With PBEsol, we obtain for a (100) slab of Pd2PtGe2 in Cmc2_1 (3.8 Å film) a calculated electronic band gap of 0.00 eV.

Calculations on a (100) slab of ZrMn2B2 in I4/mmm (6.7 Å film) with PBEsol yield a calculated electronic band gap of 0.00 eV.

With HISS, we obtain for a sheet of RhPCl2 in P3m1 (1 layer) a calculated electronic band gap of 3.82 eV.

Calculations on a (001) slab of MgRuO4 in P2/c (7.6 Å film) with HSE06 (remark: doubtful) yield a calculated electronic band gap of 0.96 eV.

Calculations on the (110) surface of B2CS in I-42d (5.8 Å film) with HSEsol yield a calculated electronic band gap of 1.78 eV.

With vdW-DF3-opt2, we obtain for a sheet of MgZnBi in C2/m (2 layers) a calculated electronic band gap of 0.00 eV.

Calculations on Pt3AgCu4 in Pmm2 with HSE03 yield a calculated electronic band gap of 0.00 eV.

Calculations on a (110) slab of rutile-type molybdenum(IV) oxide (6.9 Å film) with PBEsol+DMFT yield a calculated electronic band gap of 0.00 eV.

Calculations on a (110) slab of FrRbMnF6 in F-43m (12.5 Å film) with HSE06 yield a calculated electronic band gap of 5.48 eV.

Calculations on a sheet of NbTe3 in Cmcm (2 layers) with HSE06+D3(BJ) yield a calculated electronic band gap of 0.00 eV.

With HSE06, we obtain for a (110) slab of HfRhCuZn in F-43m (4.4 Å film) a calculated electronic band gap of 0.00 eV.

Calculations on a (001) slab of CuIn2Sb2 in P2_1/c (5.6 Å film) with HISS+SOC yield a calculated electronic band gap of 0.00 eV.

Calculations on a (110) slab of Y2CoAg in P4/mmm (4.7 Å film) with PBEsol+DMFT yield a calculated electronic band gap of 0.00 eV.

Calculations on a (11-20) slab of BaMnP2Se8 in P-3 (9.1 Å film) with HSE06 (remark: doubtful) yield a calculated electronic band gap of 0.48 eV.

Calculations on Sn5S8Se2 in C2/m with r²SCAN+D3(BJ) (remark: doubtful: the k-points may have missed a band edge, or a crossing of bands) yield a calculated electronic band gap of 1.31 eV. In the lab, SnS1.6Se0.4 (alloy, P-3m1) shows a band gap of 1.9 eV (300 K, piezoreflectance).

With LDA, we obtain for a (11-20) slab of GeSi6C in R3m (7.4 Å film) a calculated electronic band gap of 0.00 eV.

Calculations on WMoSiGe3 in Cm with HSE06 yield a calculated electronic band gap of 0.00 eV.

Calculations on a (100) slab of CrMnAl in I4mm (5.7 Å film) with PBEsol (remark: doubtful) yield a calculated electronic band gap of 0.00 eV.

With LDA, we obtain for Pt2Si3 in P6_3/mmc a calculated electronic band gap of 0.00 eV.

Calculations on a (100) slab of Zr4TaC4 in I4/m (3.6 Å film) with HSE06 yield a calculated electronic band gap of 0.00 eV.

Calculations on a (100) slab of Zn2TaN3 in Cmc2_1 (4.9 Å film) with HSE06 yield a calculated electronic band gap of 3.17 eV. As measured, Zn2TaN3 (alloy, P63mc) has a band gap of 2.4 eV (film, UV-Vis absorption).

With HSE06, we obtain for BaYAuTe3 in Cmcm a calculated electronic band gap of 1.25 eV.

Calculations on a (11-20) slab of RbScTe2 in P6_3/mmc (8.5 Å film) with HISS+SOC yield a calculated electronic band gap of 2.42 eV.

With sX-LDA, we obtain for a sheet of SnPtO4 in C2/m (2 layers) a calculated electronic band gap of 3.79 eV.